At the RPBE level, NbTi3Si8 [Pmm2] shows a density of electronic states g(E) within roughly 0.4 eV on either side of the Fermi level of 0.356 states/eV per atom.
At the GFN1-xTB (tight binding) level, Ge4Si [Imma] (-2.25% biaxial strain in the (010) plane) shows a mean atomic volume of 23.2 Å^3/atom.
According to LDA, GaAlAsSb [P3m1] (+2% biaxial strain in (0001), no Poisson relaxation) has a strain-induced change in total energy of 9.551 meV/atom and an average in-plane normal stress (+ tensile, − compressive) of 2.961 GPa.
According to GGA-PBE, Ag3CuCl4 [R-3m] (remark: doubtful: the gap is so narrow that the bands may be crossed or inverted) has a theoretical smallest direct gap of 0.022 eV.
According to r²SCAN, ScCu₂GaO₄ (scandium copper gallium oxide) [P-3m1] (+1.5% isotropic strain within the (0001) plane) has a strain-induced change in total energy of 4.186 meV/atom and an average in-plane normal stress (+ tensile, − compressive) of 3.694 GPa.
At the PBE+D3(BJ) level, zincblende copper monochloride [F-43m] (-0.75% isotropic strain within the (110) plane) shows a strain-induced change in total energy of 0.414 meV/atom and an average in-plane normal stress (+ tensile, − compressive) of -0.360 GPa.
In experiments on unstrained Co3O4 (Fd-3m), the volume is 9.37 Å³/atom (diffraction). At the CHGNet 0.3.0 (machine-learned potential) level, Co₃O₄ (tricobalt tetraoxide) [Fd-3m] (+4.5% isotropic strain within the (001) plane) shows a mean atomic volume of 9.8 Å^3/atom.
At the GGA-PBEsol level, Zr3Mo3C2N4 [P-3m1] shows a density of electronic states g(E) within roughly 0.4 eV on either side of the Fermi level of 0.485 states/eV per atom, a polycrystalline shear modulus in the Voigt-Reuss-Hill approximation of 100.0 GPa, a Young's modulus (Voigt–Reuss–Hill average) of 267.5 GPa, a C11 of 416.0 GPa, a C12 of 158.1 GPa and a C13 of 188.3 GPa.